1. spinel MnCr2S4 (Fd-3m): DFT (r2SCAN) (remark: not the ground state) density 3.676 g cm⁻³, avg. NN distance rNN 2.397 Å, length of lattice vector a 10.12 Å, average of the 4 shortest interatomic distances from the Mn site 2.386 Å; vs lab value: a = 10.11 Å (spinel)
2. TiW2MoS8 (P3m1), uniaxial strain ε = +3% along [11-20]: GFN1-xTB (tight binding) volume 17.4 A^3/atom
3. Li3CaMnP3 (R-3): PET-OMat-S (machine-learned potential) Voigt–Reuss–Hill shear modulus 26.83 GPa, Young's modulus (Voigt–Reuss–Hill average) 67.25 GPa, second-order elastic constant C11 76.06 GPa, second-order elastic constant C12 31.55 GPa, second-order elastic constant C13 27.19 GPa, second-order elastic constant C33 84.67 GPa
4. thortveitite-type In2Ge2O7 (C2/m), at 6 GPa: DFT (r2SCAN) length of lattice vector a 6.647 Å, b 8.655 Å, c-axis lattice parameter 4.895 Å, density 5.863 g cm⁻³, avg. NN distance rNN 1.803 Å, minimum distance from In to its nearest neighbors 2.101 Å; vs lab value: In2Ge2O7 (C2/m): a = 6.647, b = 8.773, c = 4.918 Å (300 K, X-ray diffraction, on the paper's own axes)
5. rocksalt RbBr (Fm-3m): WC volume 40.8 A^3/atom; vs lab value: volume 40.65 Å³/atom (diffraction)
6. Bi4O3Te3 (C2): PBE+D3(BJ) density 8.098 g cm⁻³, avg. NN distance rNN 2.436 Å, length of lattice vector a 12.61 Å, b 4.078 Å, c-axis lattice parameter 11.86 Å, lattice angle β of the conventional cell 121.6 °
7. TiGePTe2, two-dimensional (2D) nanosheet, in-plane εxx = εyy = +1%: DFT (r2SCAN) DOS within ~0.2 eV of EF 0.360 states/eV per atom
8. ordered Hg0.5Zn0.5Se0.5Te0.5 (P3m1): DFT-PBEsol density 6.923 g cm⁻³, avg. NN distance rNN 2.593 Å, length of lattice vector a 4.280 Å, c-axis lattice parameter 7.145 Å, average of the 4 shortest interatomic distances from the Hg site 2.727 Å
9. Li2W2O7 (P-1), ε_biax = +1% in the (001) plane: optB88-vdW (remark: doubtful) directionally averaged hole effective mass (harmonic mean) 4.425 mₑ
10. ordered CdS0.25Se0.25Te0.5 (Cm): DFT-PBEsol volume 30.2 A^3/atom
11. MnP-type PdSn, ε_biax = +1% in the (100) plane: DFT (r2SCAN) DOS within ~0.2 eV of EF 0.239 states/eV per atom, avg. in-plane stress (+ = tension) 0.924 GPa
12. Li2GeTeO6 (R3), ε_biax = +1% in the (0001) plane: PBE+D3(BJ) effective mass of electrons 0.54 mₑ
13. Al2AsN (P4/mmm), uniaxial strain ε = -3% along [100]: DFT (r2SCAN) DOS within ~0.2 eV of EF 0.107 states/eV per atom, strain energy per atom 9.353 meV per atom, axial stress under uniaxial loading (tensile positive) -7.949 GPa
14. ordered RbBr0.5I0.5 (P4/mmm), constrained to the Cs2BrI lattice: BLYP calculated Eg 3.55 eV
15. TiTa2NbCo8 (P3m1): DFT-PBEsol enthalpy of formation -0.26 eV/atom
16. GaAs (I4mm), at 1.5 gigapascals: DFT (LDA) volume 19.3 A^3/atom; vs lab value: GaAs (F-43m) at ambient pressure: volume 22.59 Å³/atom (diffraction)